First-principles data

When ScPO4 (I41/amd) is measured, the volume is 10.50 Å³/atom (diffraction). We ran PBE0 on zircon-type ScPO4 (space group I41/amd) and found that its volume is 10.5 Å³/atom. When olivine cadmium orthogermanate (single point on the r2SCAN geometry) is calculated with LC-ωPBE, the calculated least direct gap is 8.20 eV. As measured, CaSe (Fm-3m) has a = 5.916 Å (NaCl type, 298 K). When rocksalt calcium selenide is calculated with r2SCAN, the lattice constant a is 5.935 Å. When α-KHF2 (space group I4/mcm) is calculated with HSE06+D3 (remark: the highest of several in any direction), the LO phonon at Γ is 1756 cm⁻¹. Experiment gives VSe2 (P-3m1) a = 3.352, c = 6.104 Å (octahedral, metal-rich sample). When 1T-vanadium diselenide is calculated with r2SCAN, the lattice constant a is 3.421 Å and the lattice constant c is 6.389 Å. When Tl6SeI4 (P4/mnc) is measured, the volume is 37.04 Å³/atom (diffraction). When thallium selenoiodide (space group P4/mnc) is calculated with MS2, the volume is 37.5 Å³/atom. In experiments on GdVO4 (I41/amd), the bulk modulus is 114.6 GPa (powder, ultrasonic measurements). We ran r2SCAN+rVV10 on zircon gadolinium vanadate and found that its bulk modulus is 139 GPa. As measured, BaO2 (I4/mmm) has a refractive index of 1.775 (at 589 nm, middle principal value). We ran RPBE on CaC2-type barium peroxide (remark: of the electrons alone, at long wavelengths) and found that its refractive index is 1.85 and its birefringence is 0.0123. Experiment gives Sc5Ga3 (P63/mcm) a = 8.067, c = 6.036 Å (Si3Mn5 type). When Sc5Ga3 (space group P63/mcm) is calculated with revTPSS, the lattice constant a is 8.047 Å and the lattice constant c is 5.871 Å. Measurements on OsO2 (P42/mnm) find a volume of 10.75 Å³/atom (diffraction). When osmium dioxide (space group P42/mnm) is calculated with r2SCAN+rVV10, the volume is 10.5 Å³/atom. As measured, LuIr2 (Fd-3m) has a = 7.46 Å (diffraction). When LuIr2 (space group Fd-3m) is calculated with MS2, the lattice constant a is 7.423 Å. In experiments on CdF2 (Fm-3m), the longitudinal speed of sound is 4.829 km/s (fluorite, 295 K, Hill average of single-crystal constants, ultrasonic pulse), the transverse speed of sound is 2.274 km/s (fluorite, 295 K, Hill average of single-crystal constants, ultrasonic pulse) and the Debye temperature is 317 K (CaF2 type, 298 K, diffraction, X-ray Debye-Waller factors). We ran r2SCAN+rVV10 on fluorite cadmium fluoride and found that its longitudinal speed of sound is 5.06 km/s, its transverse speed of sound is 2.35 km/s and its Debye temperature is 332 K.